{"compound": "C-type Sc2O3", "method": "r2SCAN meta-GGA", "V/N [Å3/atom]": 11.9, "experiment": "volume = 11.89 Å³/atom (296 K, diffraction)"}